alpha-SrSiO3 (C2/c) was studied in r²SCAN, where its lattice thermal conductivity in its best direction at 300 K by the Boltzmann equation in r2SCAN equals 3.70 W/(m K).

aluminum selenide (Cc) was studied in r²SCAN, where its lattice thermal conductivity in its best direction at 300 K by the Boltzmann equation in r2SCAN equals 6.98 W/(m K).

Within r²SCAN, hafnon (hafnium silicate) (temperature: 300, grain: 1) is found to have a lattice thermal conductivity in its best direction at 300 K by the Boltzmann equation in r2SCAN of 22.16 W/(m K), a mean lattice thermal conductivity with one isotope of each element at 300 K by the Boltzmann equation in r2SCAN of 20.39 W/(m K), a share of the heat-carrying phonons' scattering that is by four-phonon collisions at 300 K by the Boltzmann equation in r2SCAN of 3.5 %, a free path beyond which half of the heat is carried at 300 K by the Boltzmann equation in r2SCAN of 88.5 nm, a lattice thermal conductivity along a at 300 K by the Boltzmann equation in r2SCAN of 19.30 W/(m K) and a lattice thermal conductivity along b at 300 K by the Boltzmann equation in r2SCAN of 19.30 W/(m K). When it is measured, the thermal conductivity is 13.3 W/(m K) (polycrystal, 97.6% dense, 303 K, laser flash and hot disk).

ZrAuIn (F-43m) was studied in r²SCAN, where its lattice thermal conductivity in its best direction at 300 K by the Boltzmann equation in r2SCAN equals 12.79 W/(m K).

Within r²SCAN, BeAg2SiS4 (I-4) is found to have a lattice thermal conductivity in its best direction at 300 K by the Boltzmann equation in r2SCAN of 1.52 W/(m K).

Within r2SCAN+rVV10, Sn2BeMgP4 (I-4) is found to have a lattice thermal conductivity in its best direction at 300 K by the Boltzmann equation in r2SCAN of 20.64 W/(m K).

CuAlTe2 (I-42d) (temperature: 300) was studied in r²SCAN, where its lattice thermal conductivity in its best direction at 300 K by the Boltzmann equation in r2SCAN equals 9.85 W/(m K), its mean lattice thermal conductivity with one isotope of each element at 300 K by the Boltzmann equation in r2SCAN equals 10.03 W/(m K), its share of the heat-carrying phonons' scattering that is by four-phonon collisions at 300 K by the Boltzmann equation in r2SCAN equals 16.1 %, its free path beyond which half of the heat is carried at 300 K by the Boltzmann equation in r2SCAN equals 150.1 nm, its lattice thermal conductivity along a at 300 K by the Boltzmann equation in r2SCAN equals 9.85 W/(m K) and its lattice thermal conductivity along b at 300 K by the Boltzmann equation in r2SCAN equals 9.85 W/(m K). When CuAlTe2 (I-42d) is measured, the thermal conductivity is 0.032 W/(cm K) (chalcopyrite).

Within r²SCAN, BeMgSi2As4 (I-4) is found to have a lattice thermal conductivity in its best direction at 300 K by the Boltzmann equation in r2SCAN of 30.64 W/(m K).

Within r2SCAN+rVV10, MgBeTe2 (I-42d) is found to have a lattice thermal conductivity in its best direction at 300 K by the Boltzmann equation in r2SCAN of 15.97 W/(m K) and a rise in the lattice thermal conductivity in r2SCAN with dispersion forces at 300 K with one isotope of each element of 13.5 %.

Within r2SCAN+rVV10, ordered CdTe0.5S0.5 (R3m) is found to have a lattice thermal conductivity in its best direction at 300 K by the Boltzmann equation in r2SCAN of 3.72 W/(m K).

Within r2SCAN+rVV10, AgCdInSe3 (Cm) is found to have a lattice thermal conductivity in its best direction at 300 K by the Boltzmann equation in r2SCAN of 1.04 W/(m K).

Within r²SCAN, ordered InAs0.5P0.5 (P-4m2) is found to have a lattice thermal conductivity in its best direction at 300 K by the Boltzmann equation in r2SCAN of 42.38 W/(m K).

ordered Cd0.75Zn0.25O (Pmn2_1) was studied in r²SCAN, where its lattice thermal conductivity in its best direction at 300 K by the Boltzmann equation in r2SCAN equals 8.24 W/(m K).

Within r²SCAN, SrGeTeO6 (P312) is found to have a lattice thermal conductivity in its best direction at 300 K by the Boltzmann equation in r2SCAN of 12.34 W/(m K) and a rise in the lattice thermal conductivity in r2SCAN at 300 K with one isotope of each element of 1.74 %.

Within r²SCAN, HgCu2GeSeS3 (Cm) is found to have a lattice thermal conductivity in its best direction at 300 K by the Boltzmann equation in r2SCAN of 1.80 W/(m K).

Within r²SCAN, Al2Ca4Si2O11 (C2) is found to have a lattice thermal conductivity in its best direction at 300 K by the Boltzmann equation in r2SCAN of 3.83 W/(m K).

Within r2SCAN+rVV10, ZnHg2Te3 (Cc) is found to have a lattice thermal conductivity in its best direction at 300 K by the Boltzmann equation in r2SCAN of 0.69 W/(m K).

Within r2SCAN+rVV10, zirconium disulfide (P-3m1) is found to have a lattice thermal conductivity in its best direction at 300 K by the Boltzmann equation in r2SCAN of 16.69 W/(m K).

ScInO3 (P63cm) was studied in r²SCAN, where its lattice thermal conductivity in its best direction at 300 K by the Boltzmann equation in r2SCAN equals 3.61 W/(m K) and its rise in the lattice thermal conductivity in r2SCAN at 300 K with one isotope of each element equals 0.02 %.

La3AlO6 (Cmc21) was studied in r²SCAN, where its lattice thermal conductivity in its best direction at 300 K by the Boltzmann equation in r2SCAN equals 4.10 W/(m K).

GaMg2SbO6 (R3) was studied in r²SCAN, where its lattice thermal conductivity in its best direction at 300 K by the Boltzmann equation in r2SCAN equals 13.64 W/(m K).

Within r²SCAN, huntite (CaMg3C4O12) is found to have a lattice thermal conductivity in its best direction at 300 K by the Boltzmann equation in r2SCAN of 3.29 W/(m K).

Within r²SCAN, wurtz-stannite CdAg2GeS4 is found to have a lattice thermal conductivity in its best direction at 300 K by the Boltzmann equation in r2SCAN of 0.89 W/(m K).

Within r²SCAN, AlScCO (R-3m) (temperature: 300) is found to have a lattice thermal conductivity in its best direction at 300 K by the Boltzmann equation in r2SCAN of 17.38 W/(m K), a mean lattice thermal conductivity with one isotope of each element at 300 K by the Boltzmann equation in r2SCAN of 17.29 W/(m K), a share of the heat-carrying phonons' scattering that is by four-phonon collisions at 300 K by the Boltzmann equation in r2SCAN of 4.7 %, a free path beyond which half of the heat is carried at 300 K by the Boltzmann equation in r2SCAN of 65.2 nm, a lattice thermal conductivity along a at 300 K by the Boltzmann equation in r2SCAN of 17.38 W/(m K) and a lattice thermal conductivity along b at 300 K by the Boltzmann equation in r2SCAN of 17.38 W/(m K).

2H-silicon carbide (temperature: 300) was studied in r²SCAN, where its lattice thermal conductivity in its best direction at 300 K by the Boltzmann equation in r2SCAN equals 501.33 W/(m K), its mean lattice thermal conductivity with one isotope of each element at 300 K by the Boltzmann equation in r2SCAN equals 537.61 W/(m K), its share of the heat-carrying phonons' scattering that is by four-phonon collisions at 300 K by the Boltzmann equation in r2SCAN equals 1.2 %, its free path beyond which half of the heat is carried at 300 K by the Boltzmann equation in r2SCAN equals 946.8 nm, its lattice thermal conductivity along a at 300 K by the Boltzmann equation in r2SCAN equals 501.33 W/(m K) and its lattice thermal conductivity along b at 300 K by the Boltzmann equation in r2SCAN equals 501.33 W/(m K). As measured, SiC (6H, P63mc) has a thermal conductivity of 4.9 W/(cm K), or 490 W/(m K) (single crystal, in the basal plane, 300 K, n-type, N impurity 1e17 per cm3, longitudinal heat flow).

chalcopyrite BeSiAs2 was studied in r²SCAN, where its lattice thermal conductivity in its best direction at 300 K by the Boltzmann equation in r2SCAN equals 124.89 W/(m K) and its rise in the lattice thermal conductivity in r2SCAN at 300 K with one isotope of each element equals 1.0 %.

wurtzite-derived zinc antimony nitride (Cmc2_1) was studied in r²SCAN, where its lattice thermal conductivity in its best direction at 300 K by the Boltzmann equation in r2SCAN equals 42.48 W/(m K) and its rise in the lattice thermal conductivity in r2SCAN at 300 K with one isotope of each element equals 5.3 %.

ordered CdTe0.8S0.2 (Imm2) was studied in r2SCAN+rVV10, where its lattice thermal conductivity in its best direction at 300 K by the Boltzmann equation in r2SCAN equals 3.23 W/(m K).

InLiSi2O6 clinopyroxene was studied in r²SCAN, where its lattice thermal conductivity in its best direction at 300 K by the Boltzmann equation in r2SCAN equals 11.09 W/(m K).

CdTiO3 (Pna21) was studied in r²SCAN, where its lattice thermal conductivity in its best direction at 300 K by the Boltzmann equation in r2SCAN equals 3.67 W/(m K).

Ga3SiCN3 (Pm) was studied in r²SCAN, where its lattice thermal conductivity in its best direction at 300 K by the Boltzmann equation in r2SCAN equals 152.75 W/(m K).

ceria (CeO2) (Fm-3m) was studied in r²SCAN, where its lattice thermal conductivity in its best direction at 300 K by the Boltzmann equation in r2SCAN equals 13.94 W/(m K).